{"compound": "La2Cu3GaGe4", "space_group": "P-4m2", "system": "neutral Ga-on-Ge antisite (site 3 of 3), 30-atom cell", "method": "r2SCAN", "mean outward shift of the defect site's first shell of neighbours [Å]": -0.013, "largest shift of a host atom [Å]": 0.050}
{"compound": "211 MAX phase AlHf2C", "system": "(11-20)-oriented surface, 4.9 Å film", "method": "PBEsol", "surface energy [J/m2]": 2.5}
{"compound": "ZrS", "space_group": "#129", "system": "oxygen substituting for sulfur, 1 in 16", "method": "r2SCAN", "substitution energy [eV]": -0.9}
{"compound": "Ru5Pt3Al8", "space_group": "Pm-3m", "method": "PET-OMat-S (machine-learned potential)", "shear modulus (Hill average) [GPa]": 115.9, "Young's modulus (Hill average) [GPa]": 290.5, "elastic constant C11 [GPa]": 358.3, "elastic constant C12 [GPa]": 115.6, "elastic constant C44 [GPa]": 112.4, "highest zone-centre vibration of the computed cell [cm⁻¹]": 405.7}
{"compound": "InSn2SbSe5", "space_group": "#36", "system": "2D sheet, 1 layer", "method": "HSE06", "electron affinity [eV]": 3.7}
{"compound": "V2Ta3C5", "space_group": "#139", "system": "(110)-oriented surface, 4.3 Å film", "method": "HSE06", "remark": "doubtful: it includes the strain energy of another functional's geometry", "surface energy [J/m2]": 1.7}
{"compound": "ZrKF5", "space_group": "#71", "method": "SevenNet-l3i5+D3(BJ) (machine-learned potential)", "lowest optical phonon at the zone centre (negative if imaginary) [cm⁻¹]": 33.50}
{"compound": "K2PdF6", "space_group": "P-3m1", "system": "Ni substituting for Pd, 1 in 6", "method": "r²SCAN+rVV10", "substitution energy [eV]": -1.3}
{"compound": "BiInCuCo", "space_group": "#26", "system": "(010)-oriented surface, 11.0 Å film", "method": "PBEsol", "mean distance to the nearest neighbour [Å]": 2.571, "distance between the film's outermost nuclei [Å]": 9.641, "shortest distance between two atoms [Å]": 2.469}
{"compound": "Pt4SSe2Te5", "space_group": "#156", "system": "neutral vacancy on the platinum sublattice (site 2 of 4), 36-atom cell, from the pure elements", "method": "rVV10", "formation energy [eV]": 1.7}
{"compound": "In8Co", "space_group": "#189", "method": "r2SCAN", "formation energy [eV/atom]": 0.0}
{"compound": "ZnSrO2", "space_group": "#62", "measured": "volume = 13.90 Å³/atom (diffraction)", "method": "PBEsol", "volume [Å³/atom]": 14}
{"compound": "AgPd14Sc", "space_group": "#123", "system": "neutral vacancy on the palladium sublattice (site 1 of 5), 32-atom cell, from the pure elements", "method": "PBEsol", "formation energy [eV]": 1.7}
{"compound": "VCs2F4", "space_group": "#139", "system": "(100)-oriented surface, 4.2 Å film", "method": "HSE06", "remark": "not the ground state", "ionization potential [eV]": 2.7}
{"compound": "Nb8CN4", "space_group": "#123", "method": "TM", "density of states within about 0.4 eV of the Fermi level [states/eV per atom]": 0.583}
{"compound": "SrBaSi", "space_group": "#216", "method": "r²SCAN+SOC", "remark": "doubtful", "hole mass (harmonic mean over directions) [m_e]": 0.656}
{"compound": "Sr2Bi2O5", "space_group": "Pnma", "system": "Cd substituting for Bi (site 2 of 2), 1 in 8", "method": "r2SCAN", "substitution energy [eV]": 2.4}
{"compound": "SnMn3N", "space_group": "#221", "system": "sulfur substituting for nitrogen, 1 in 7", "method": "LDA", "density of states within about 0.4 eV of the Fermi level [states/eV per atom]": 1.013, "spin polarisation near the Fermi level [%]": -21.43, "net spin moment of the cell [μB]": 15.45, "largest spin moment on one atom [μB]": 0.837}
{"compound": "Hg2Cd3S4Te", "space_group": "#44", "system": "neutral vacancy on the mercury sublattice (next to 4 S), 30-atom cell", "method": "r2SCAN", "mean outward shift of the defect site's first shell of neighbours [Å]": -0.092, "largest shift of a host atom [Å]": 0.212}
{"compound": "Si4Ge3Sn", "space_group": "Amm2", "method": "PBE0", "theoretical widest gap near the Fermi level [eV]": 0.974, "theoretical gap between filled and empty levels [eV]": 0.974}
{"compound": "PdCsBr3", "space_group": "#12", "system": "(010)-oriented surface, 10.7 Å film", "method": "HSE06", "ionization potential [eV]": 7.2}
{"compound": "Pd2BiO4", "space_group": "P-1", "system": "Pt substituting for Pd (site 3 of 4), 1 in 8", "method": "r2SCAN", "substitution energy [eV]": 0.2}
{"compound": "TaS2", "space_group": "R-3m", "system": "O substituting for S (site 1 of 2), 1 in 16", "method": "r²SCAN+D3(BJ)", "density of states within about 0.4 eV of the Fermi level [states/eV per atom]": 0.447}
{"compound": "GeS2", "space_group": "#43", "system": "silicon substituting for germanium (site 1 of 2), 1 in 12", "measured": "undoped GeS2 (amorphous): optical gap = 3.07 eV (298 K, Tauc gap)", "method": "DD-r²SCANH", "theoretical widest gap near the Fermi level [eV]": 4.395, "theoretical gap between filled and empty levels [eV]": 4.395}
{"compound": "PdTl2Br4", "space_group": "#123", "system": "neutral vacancy on the bromine sublattice, 28-atom cell", "method": "HSE06", "theoretical gap between filled and empty levels [eV]": 1.554, "net spin moment of the cell [μB]": 1, "largest spin moment on one atom [μB]": 0.677}
{"compound": "Sn2Ni4YLa", "space_group": "#187", "system": "(11-20)-oriented surface, 10.9 Å film", "method": "r2SCAN", "work function [eV]": 3.9}
{"compound": "τ-AlMn", "space_group": "#123", "system": "palladium substituting for aluminum, 1 in 16", "method": "PBEsol", "substitution energy [eV]": 0.4}
{"compound": "Sn2Zn2Y", "space_group": "#63", "system": "(001)-oriented surface, 8.6 Å film", "method": "PBEsol", "mean distance to the nearest neighbour [Å]": 2.783, "distance between the film's outermost nuclei [Å]": 6.854, "shortest distance between two atoms [Å]": 2.511}
{"compound": "Cu2TeSe3", "space_group": "Cc", "method": "WC", "remark": "doubtful: it includes the strain energy of another functional's geometry", "formation energy [eV/atom]": 0.1}
{"compound": "TaNbSnO6", "space_group": "C2", "method": "r²SCAN+D3(BJ)", "remark": "doubtful", "electron effective mass [m_e]": 1.64}
{"compound": "Pd2Ca3", "space_group": "#148", "system": "neutral palladium on the calcium site (14-fold site), 30-atom cell", "method": "BEEF-vdW", "density of states within about 0.4 eV of the Fermi level [states/eV per atom]": 0.442}
{"compound": "α-GeSe", "space_group": "#62", "system": "bismuth substituting for selenium, 1 in 16", "method": "HSE06", "remark": "doubtful: it includes the strain energy of another functional's geometry", "substitution energy [eV]": 1.9}